{"formula": "InB3P4", "sg": "P-43m", "case": "+2.4% uniaxial strain along [111]", "xc": "DFT-PBE", "volume [Å³ per atom]": 15.2}
{"formula": "In5P2As3", "sg": "Cm", "xc": "GFN1-xTB (tight binding)", "lowest optical phonon at the zone centre (negative if imaginary) [cm⁻¹]": 24.72}
{"formula": "molybdenum tin sulfide (MoSn3S8)", "sg": "R-3m", "case": "+2.4% biaxial strain in the (0001) plane, other dimensions held", "xc": "DFT-r2SCAN", "mean distance to the nearest neighbour [Å]": 2.510, "shortest distance from Sn to its first shell of neighbours [Å]": 2.607, "longest distance from Sn to its first shell of neighbours [Å]": 2.627}
{"formula": "Cu2InGaO4", "sg": "P-6m2", "case": "+0.75% uniaxial strain along [0001]", "xc": "r2SCAN+D4", "calculated smallest direct gap [eV]": 1.401}
{"formula": "ruthenium manganese sulfide (RuMnS4)", "sg": "Cmmm", "xc": "DFT-PBEsol", "remark": "not the ground state", "magnetic moment [μB per atom]": 0.33}
{"formula": "Co-Pd-Cu-Sn compound CoPd3Cu2Sn6", "sg": "P-3m1", "case": "-1% uniaxial strain along [0001]", "xc": "DFT-r2SCAN", "calculated band gap [eV]": 0.00}
{"formula": "MoS3", "case": "sheet, -0.5% biaxial strain in its plane", "xc": "DFT-PBEsol", "remark": "doubtful: the cell may not be fully relaxed", "calculated band gap [eV]": 0.55}
{"formula": "TaSe2", "case": "sheet", "xc": "DFT-PBE", "work function [eV]": 5.38}
{"formula": "W3GeSi5", "sg": "Cm", "case": "+1.2% biaxial strain in the (001) plane", "xc": "PET-OMAD-S (machine-learned potential)", "volume [Å³ per atom]": 13.9}
{"formula": "Hf3CN2", "sg": "C2/m", "case": "C2/m order with 50% unlike pairs", "xc": "DFT (LDA)", "volume [Å³ per atom]": 11.5}
{"formula": "lithium hafnium oxide (Li6Hf2O7)", "sg": "C2/c", "case": "+3% biaxial strain in the (001) plane, other dimensions held", "xc": "HSE06@PBE", "calculated smallest direct gap [eV]": 5.824}
{"formula": "lanthanum nickel oxide (La2NiO4)", "sg": "Fmmm", "xc": "DFT-PBEsol", "formation energy [eV per atom]": -2.73}
{"formula": "VPt3SSe7", "sg": "P3m1", "xc": "DFT-PBE", "density of states within about 0.4 eV of the Fermi level [states/eV per atom]": 0.382, "spin polarisation near the Fermi level [%]": 56.07, "largest spin moment on one atom [μB]": 1.498}
{"formula": "scandium lead niobium oxide (ScPb2NbO6)", "sg": "Pmm2", "case": "-3% biaxial strain in the (010) plane, other dimensions held", "xc": "mBJ", "remark": "doubtful", "electron effective mass [electron masses]": 1.05}
{"formula": "In8P3NAs4", "sg": "R3m", "xc": "MACE-MPA-0 (machine-learned potential)", "formation energy [eV per atom]": -0.14}
{"formula": "gadolinium cobalt boride (GdCo4B4)", "sg": "P4_2/nmc", "case": "+2.4% uniaxial strain along [110], other dimensions held", "xc": "DFT-PBE", "density of states within about 0.4 eV of the Fermi level [states/eV per atom]": 0.639, "spin polarisation near the Fermi level [%]": -0.55, "largest spin moment on one atom [μB]": 6.766, "energy relative to the unstrained cell [meV/atom]": 7.088, "uniaxial stress, positive in tension [GPa]": 9.357}
{"formula": "barium cobalt manganese fluoride (BaCoMnF7)", "sg": "C2", "xc": "PBE+U", "lattice constant a [Å]": 10.87, "lattice constant b [Å]": 9.971, "lattice constant c [Å]": 5.814, "β of the conventional cell [°]": 117.7}
{"formula": "O3-NaCoO2", "sg": "R-3m", "case": "at 20 GPa", "xc": "SCAN", "hole mass (harmonic mean over directions) [m_e]": 3.002}
{"formula": "fluorite IrO2", "sg": "Fm-3m", "xc": "MACE-MPA-0 (machine-learned potential)", "remark": "doubtful: the cell is unstable against strain in DFT", "shear modulus (Hill average) [GPa]": 140.7, "Young's modulus (Hill average) [GPa]": 366.9, "Poisson's ratio (Hill average)": 0.304, "longitudinal speed of sound in a polycrystal [km/s]": 6.348, "transverse speed of sound in a polycrystal [km/s]": 3.368, "elastic Debye temperature [K]": 520.0}
{"formula": "cesium gold oxide (CsAu3O2)", "sg": "P-3m1", "xc": "PBEsol+U", "remark": "doubtful: it relaxed to a cell whose proportions differ from the given one's by over 8%", "electron effective mass [electron masses]": 0.89}
{"formula": "indium gallium oxide (InGa3O6)", "sg": "R3", "case": "+1.2% uniaxial strain along [0001]", "xc": "revPBE", "calculated smallest direct gap [eV]": 1.994, "measured": "In0.5Ga1.5O3 (alloy, monoclinic beta-Ga2O3 type (dominant), C2/m): band gap 4.55 eV (film)"}
{"formula": "SnGeSi4", "sg": "P3m1", "case": "-0.75% uniaxial strain along [1-100]", "xc": "DFT-PBE", "remark": "doubtful: the gap is so narrow that the bands may be crossed or inverted", "calculated band gap [eV]": 0.08}
{"formula": "In2Sb2S3Te3", "sg": "Cm", "case": "on the lattice of Bi2Sb2S3Te3", "xc": "DFT (LDA)", "calculated band gap [eV]": 0.00}
{"formula": "mercury lead phosphide (Hg2PbP2)", "sg": "P-4m2", "xc": "DFT-PBE", "lattice constant a [Å]": 3.915, "lattice constant c [Å]": 7.860, "density [g/cm³]": 9.238, "mean distance to the nearest neighbour [Å]": 2.843, "shortest distance from Hg to its first shell of neighbours [Å]": 2.797, "longest distance from Hg to its first shell of neighbours [Å]": 2.839}
{"formula": "In3Al3As2Sb4", "sg": "P3m1", "xc": "PET-MAD-S 1.6 (machine-learned potential)", "formation energy [eV per atom]": -0.30}
{"formula": "Co-Cu compound CoCu", "sg": "R-3m", "case": "at 10 GPa", "xc": "MACE-MPA-0 (machine-learned potential)", "enthalpy relative to the Cmmm structure [meV/atom]": -58.72}
{"formula": "hafnium zirconium titanium silicide (HfZrTi2Si4)", "sg": "Pmmm", "xc": "vdW-DF", "calculated band gap [eV]": 0.00}
{"formula": "antifluorite Mg2Sn", "xc": "revPBE", "density of states within about 0.2 eV of the Fermi level [states/eV per atom]": 0.077}
{"formula": "Tl2ClI", "sg": "Amm2", "xc": "MACE-MPA-0 (machine-learned potential)", "volume [Å³ per atom]": 39.1}
{"formula": "nickel gold phosphide (NiAuP3)", "sg": "C2/m", "xc": "DFT-PBE", "lattice constant a [Å]": 5.732, "lattice constant b [Å]": 14.78, "lattice constant c [Å]": 4.288, "β of the conventional cell [°]": 115.3}
{"formula": "antifluorite Li2Te", "sg": "Fm-3m", "xc": "PBE+D3", "volume [Å³ per atom]": 22.0, "measured": "volume 22.93 Å³/atom (diffraction)"}
{"formula": "NbWS3Se", "sg": "C2/m", "case": "-1.5% biaxial strain in the (100) plane", "xc": "PBE+D3(BJ)", "remark": "doubtful", "density of states within about 0.4 eV of the Fermi level [states/eV per atom]": 0.471}